First-principles data

Task: estimate the DFT-r2SCAN result for the (20-3) surface of Pd5Si in C2/m (remark: perhaps lowered by a distortion).
Answer: γ_surf 1.6 J/m^2

Task: estimate the r2SCAN+rVV10 result for BiScS3 in Pnma.
Answer: ρ 5.01 g/cm3 and cohesive energy E_c 4.51 eV atom⁻¹

Task: estimate the Boltzmann equation in r2SCAN+U result for Cu3Mg(OH)6Cl2 in R-3m (temperature: 300, grain: 50) (remark: without scattering by spins).
Answer: Tr(κ_ph)/3 at 300 K from the phonon Boltzmann equation at the r2SCAN+U level 6.36 W/(m·K), lattice thermal conductivity along the least conductive direction at 300 K (BTE, r2SCAN+U) 5.56 W/(m·K), ratio of κ_ph along the most conductive direction to that along the least conductive (300 K, Boltzmann equation, r²SCAN+U) 1.43 and κ_l,avg at T = 300 K and grain size d = 50 nm from r²SCAN+U 3.8 W/(m·K)

Task: estimate the DFT-r2SCAN result for a (001) slab of Ca2BaSi3O9 in P-1.
Answer: VBM depth below vacuum 5.9 eV

Task: estimate the DFT-HSE06 result for PtSnS in P213.
Answer: calculated lowest direct bandgap 1.47 eV and calculated band gap with SOC 1.11 eV

Q: What does r2SCAN+DMFT at 600 K with a fixed double counting give for FeCo3Ni3 in P63/m?
A: The visible light transmittance of a 10 nm metal film (DMFT) is 22 %, the paramagnetic gap from the DMFT optics calculation is 0.0 eV, the ∫σ_DMFT(ω)dω/∫σ_band(ω)dω for ħω below 0.5 eV is 73 %, the optical absorption coefficient α at λ = 5000 nm (DMFT) is 41.7 per μm, the R(5000 nm) from DMFT is 89 % and the flat-surface solar absorptivity calculated by DMFT is 27.7 %.

Task: estimate the anisotropic Eliashberg theory in r2SCAN result for ZrCu4Ag in F-43m.
Answer: superconducting transition temperature from anisotropic Eliashberg theory with the r2SCAN functional 1.4 K

Task: estimate the DFT-r2SCAN result for a (11-20) slab of Al2PtHf6 in P-62m.
Answer: γ_surf 2.1 J/m^2

Q: What does r2SCAN+rVV10 give for a (0001) slab of In2CdS4 in P-3m1?
A: The γ_surf is 0.1 J/m^2.

Task: estimate the r2SCAN, harmonic result for B4C in Cm.
Answer: softest optical mode frequency at the Γ point (r2SCAN, negative for an unstable mode) 390 1/cm, r2SCAN maximum zone-center phonon frequency without the nonanalytic correction 1620 1/cm, DFT (r2SCAN) frequency of the lowest-lying period-doubling lattice mode (imaginary taken as negative) 260 1/cm, largest imaginary phonon frequency (r2SCAN, given as negative, 0 if none) 0 1/cm, phonon cutoff frequency from r2SCAN 1651 1/cm and first moment of the normalized r2SCAN phonon density of states 751 1/cm
Experiment gives B4C (alloy, R-3m) a highest zone-centre phonon of 1590 cm⁻¹ (infrared spectroscopy).

Task: estimate the Eliashberg theory (on r2SCAN's linear response, with PBEsol's spin-orbit correction) result for Ni3Sb in Pmmn.
Answer: linear specific heat coefficient γ_el (r2SCAN, incl. any SOC correction) 8.28 mJ/(mol K²), anisotropic Eliashberg T_c (r2SCAN, with any spin-orbit correction) 0.0 K, electron-phonon coupling constant 0.23, isotropic Eliashberg T_c (r2SCAN, SOC-corrected where applicable) 0.0 K, electron–phonon coupling constant times mean square phonon energy (r2SCAN, including any spin–orbit correction) 78 meV² and Allen–Dynes logarithmic average frequency 16.3 meV

Task: estimate the HSE06+D3 result for Na2PtSe2 in Cmc21.
Answer: calculated band gap E_g 1.9 eV

Task: estimate the linear response in r2SCAN result for La4Rh3Si in Pmm2.
Answer: electron-phonon coupling constant 0.65

Task: estimate the a thermal average over PBEsol's bands (fitted to HSE06's) result for SnZnAsP in I2_12_12_1.
Answer: conduction-band conductivity mass m*_σ based on HSE06 band energies 0.084 mₑ

Q: What does Boltzmann equation in the hybrid HSE06 give for VTa4MgO12 in P1 (temperature: 300) (remark: without scattering by spins)?
A: The direction-averaged lattice thermal conductivity κ_lat at 300 K from the HSE06 phonon BTE is 8.06 W/(m·K), the lowest principal lattice thermal conductivity (LTC) at 300 K from an HSE06 phonon BTE calculation is 6.47 W/(m·K) and the max-to-min anisotropy ratio of the phonon thermal conductivity at 300 K from HSE06 BTE calculations is 1.46.

Q: What does DFT-HSE06 give for rhombohedral ScCuO2?
A: The birefringence at 193 nm from the HSE06 band structure is 0.255 and the index of refraction at λ = 193 nm (HSE06) is 1.78.

Q: What does DFT-r2SCAN give for the (332) surface of Mg4CuIn in I422?
A: The electron work function is 3.8 eV.

Q: What does DFT-r2SCAN give for Pt2TiMg in P4/mmm?
A: The ρ is 12.41 g/cm3, the energy relative to the most stable decomposition products is -12 meV atom⁻¹, the cohesive energy E_c is 5.41 eV atom⁻¹ and the N(E_F) is 0.36 per eV per atom.

Q: What does Boltzmann equation in r2SCAN give for TiO5S in C2/c?
A: The Wigner coherence term as a fraction of the total lattice thermal conductivity at 300 K (r2SCAN, Boltzmann transport) is 23.33 %, the lattice thermal conductivity anisotropy ratio κ_max/κ_min at 300 K (BTE, r2SCAN) is 2.27, the lattice thermal conductivity along the least conductive direction at 300 K (BTE, r2SCAN) is 1.74 W/(m·K), the mean relative phonon linewidth at 300 K (r2SCAN) is 3.0 % and the Tr(κ_L)/3 (r2SCAN, T = 300 K) is 2.57 W/(m·K).

Q: What does DFT-r2SCAN give for a (211) slab of B2 AlY (remark: perhaps lowered by a distortion)?
A: The γ_surf is 1.1 J/m^2.

Task: estimate the DFT-r2SCAN result for the (30-31) surface of HfZr2 in P6/mmm.
Answer: electron work function 3.3 eV

Task: estimate the DFT-r2SCAN result for Ta4Li2O11 in R-3c.
Answer: net magnetic moment μ 0.0 μB per atom

Q: What does G0W0 from r2SCAN give for MgCaSrP2 in Cmc2_1 (start: r²SCAN)?
A: The lowest direct QP gap from one-shot GW starting from r2SCAN is 2.50 eV and the energy difference between the lowest direct and fundamental quasiparticle gaps (G₀W₀, r²SCAN starting point) is 0.27 eV.

Task: estimate the DFT-r2SCAN result for a (100) slab of ZnMgLi3 in Cmcm.
Answer: electron work function 3.2 eV